Formula	Symmetry	System	measured	Functional	Mean atomic volume [A^3/atom]
V2MoO8	Cmm2	+2% biaxial strain in the (001) plane	unstrained V2MoO8 (Cmm2): volume = 13.18 Å³/atom (diffraction)	GGA-PBEsol	13.1
Hf3FeCo2Pt6	C2/m	-	-	r²SCAN	15.2
ferroelectric LiNbO3	R3c	-1.2% axial strain in the [0001] direction	unstrained LiNbO3 (R3c): volume = 10.62 Å³/atom (293 K, diffraction)	PET-OMat-S (machine-learned potential)	11.0
CsCdTlCl6	P312	-1.5% biaxial strain in the (0001) plane	-	MACE-MPA-0 (machine-learned potential)	36.8